First-principles data

Sc3ZnGa3 [Cmcm] by r2SCAN meta-GGA => cell volume per atom 19 Å³ per atom
PtCuF6 [P-1] by r²SCAN+U => cell volume per atom 12 Å³ per atom
CrZnP2O7 [P2_1/c] by r²SCAN+U => cell volume per atom 12 Å³ per atom
WTa2 [I4/mmm] by r2SCAN meta-GGA => cell volume per atom 17 Å³ per atom
NpBa2O5 [C2/c] by r2SCAN meta-GGA => cell volume per atom 18 Å³ per atom
Al2NbTiGe2 [Amm2] by r2SCAN meta-GGA => cell volume per atom 16 Å³ per atom
AlScO3 [P6_3cm] by r²SCANh => cell volume per atom 10 Å³ per atom [experiment: AlScO3 (Pnma): volume 9.30 Å³/atom (293 K, diffraction)]
InBi3S6 [P2_1/m] by optB86b-vdW => cell volume per atom 25 Å³ per atom
Sr2CuO2Cl [R-3m] by r2SCAN meta-GGA => cell volume per atom 21 Å³ per atom [experiment: Sr2CuO2Cl (P3121): volume 21.34 Å³/atom (diffraction)]
Pb3Sb8 [R-3m] by r²SCAN+rVV10 => cell volume per atom 31 Å³ per atom
Ta15K2O32 [P-1] by r2SCAN meta-GGA => cell volume per atom 13 Å³ per atom
Mo2Ta2C3 [C2/m] by r2SCAN meta-GGA => cell volume per atom 12 Å³ per atom